{"formula": "orthorhombic NbPdGa", "sg": "Fmm2, no. 42", "xc": "DFT-r2SCAN", "lattice parameter a [Å]": 4.108, "unit cell dimension b [Å]": 4.111, "c [Å]": 11.01, "mass density [g/cm³]": 9.607, "avg. NN distance rNN [Å]": 2.668, "average distance d_avg from Nb to the 12 nearest atoms [Å]": 2.856}
{"formula": "trigonal MoBr6", "sg": "P-31m, no. 162", "xc": "r2SCAN+D3(BJ)", "lattice parameter a [Å]": 6.352, "c [Å]": 5.798, "mass density [g/cm³]": 4.716, "avg. NN distance rNN [Å]": 2.463, "shortest bond length from Br to its first coordination sphere [Å]": 2.463, "distance from bromine to the furthest atom in its first coordination sphere [Å]": 2.463}
{"formula": "KGaGeS4", "sg": "I-4", "xc": "DFT-r2SCAN", "lattice parameter a [Å]": 6.602, "c [Å]": 8.332, "mass density [g/cm³]": 2.832, "avg. NN distance rNN [Å]": 2.360, "average distance d_avg from S to the 2 nearest atoms [Å]": 2.263}
{"formula": "TiRhAg2", "sg": "I4/mmm", "xc": "DFT-r2SCAN", "lattice parameter a [Å]": 3.747, "c [Å]": 8.914, "mass density [g/cm³]": 9.726, "avg. NN distance rNN [Å]": 2.650, "shortest bond length from Ag to its first coordination sphere [Å]": 2.650, "distance from silver to the furthest atom in its first coordination sphere [Å]": 2.911}
{"formula": "alpha-SnS", "sg": "Pnma", "case": "at 1.5 GPa", "xc": "DFT-r2SCAN", "lattice parameter a [Å]": 11.13, "unit cell dimension b [Å]": 3.948, "c [Å]": 4.409, "mass density [g/cm³]": 5.170, "avg. NN distance rNN [Å]": 2.631, "shortest bond length from Sn to its first coordination sphere [Å]": 2.631, "measured": "SnS (Pnma): a = 11.19, b = 3.98, c = 4.33 Å (295 K, synchrotron powder XRD, on the paper's own axes); SnS (Pnma) at ambient pressure: density = 5.08 g/cm³ (288 to 298 K)"}
{"formula": "1T-HfS2", "sg": "P-3m1", "xc": "r2SCAN+D3(BJ)", "lattice parameter a [Å]": 3.630, "c [Å]": 5.878, "mass density [g/cm³]": 6.008, "avg. NN distance rNN [Å]": 2.540, "measured": "a = 3.63, c = 5.854 Å (1T), density = 6.18 g/cm³ (pycnometry)"}
{"formula": "orthorhombic SrCaIr4Ge4", "sg": "Cmmm, no. 65", "case": "biaxial ε∥ = +1%, (001) plane", "xc": "DFT-r2SCAN", "lattice parameter a [Å]": 5.969, "unit cell dimension b [Å]": 10.66, "c [Å]": 5.885, "mass density [g/cm³]": 10.52, "avg. NN distance rNN [Å]": 2.618, "shortest bond length from Ge to its first coordination sphere [Å]": 2.460}
{"formula": "tetragonal CaSr2InO", "sg": "P4/mmm, no. 123", "xc": "DFT-r2SCAN", "lattice parameter a [Å]": 5.316, "c [Å]": 4.688, "mass density [g/cm³]": 4.338, "avg. NN distance rNN [Å]": 2.710, "average distance d_avg from Ca to the 2 nearest atoms [Å]": 2.344}
{"formula": "rhombohedral Sc2NO", "sg": "R-3m, no. 166", "xc": "DFT-r2SCAN", "lattice parameter a [Å]": 3.156, "c [Å]": 15.54, "mass density [g/cm³]": 4.456, "avg. NN distance rNN [Å]": 2.218}
{"formula": "monoclinic MgCd2Zn4O7", "sg": "Cm, no. 8", "xc": "DFT-HSE06", "lattice parameter a [Å]": 10.33, "unit cell dimension b [Å]": 3.087, "c [Å]": 9.427, "mass density [g/cm³]": 6.916, "avg. NN distance rNN [Å]": 2.121, "β (conventional cell) [°]": 96.01}
{"formula": "tetragonal In4SbPBi2", "sg": "I-4, no. 82", "xc": "DFT-r2SCAN", "lattice parameter a [Å]": 6.496, "c [Å]": 12.91, "mass density [g/cm³]": 6.278, "avg. NN distance rNN [Å]": 2.704}
{"formula": "monoclinic Mg2HfIn", "sg": "C2/m, no. 12", "xc": "DFT-r2SCAN", "lattice parameter a [Å]": 6.116, "unit cell dimension b [Å]": 6.112, "c [Å]": 4.497, "mass density [g/cm³]": 6.755, "avg. NN distance rNN [Å]": 3.056, "average distance d_avg from Hf to the 12 nearest atoms [Å]": 3.098}
{"formula": "rhombohedral aluminum monotelluride", "sg": "R-3m, no. 166", "xc": "r2SCAN+D3(BJ)", "lattice parameter a [Å]": 4.091, "c [Å]": 25.93, "mass density [g/cm³]": 4.097, "avg. NN distance rNN [Å]": 2.608}
{"formula": "CdI2-type SiS2", "sg": "P-3m1", "xc": "r2SCAN+D3(BJ)", "lattice parameter a [Å]": 3.275, "c [Å]": 5.850, "mass density [g/cm³]": 2.818, "avg. NN distance rNN [Å]": 2.301, "measured": "SiS2 (orthorhombic, Ibam): density = 2.02 g/cm³"}
{"formula": "monoclinic Sb2STe2", "sg": "C2/m, no. 12", "xc": "r2SCAN+D3(BJ)", "lattice parameter a [Å]": 7.195, "unit cell dimension b [Å]": 4.148, "c [Å]": 10.27, "mass density [g/cm³]": 5.915, "avg. NN distance rNN [Å]": 2.931, "average distance d_avg from Te to the 3 nearest atoms [Å]": 2.962}
{"formula": "trigonal Cd3HgZn2S6", "sg": "P3m1, no. 156", "xc": "DFT-r2SCAN", "lattice parameter a [Å]": 4.031, "c [Å]": 20.00, "mass density [g/cm³]": 5.079, "avg. NN distance rNN [Å]": 2.438}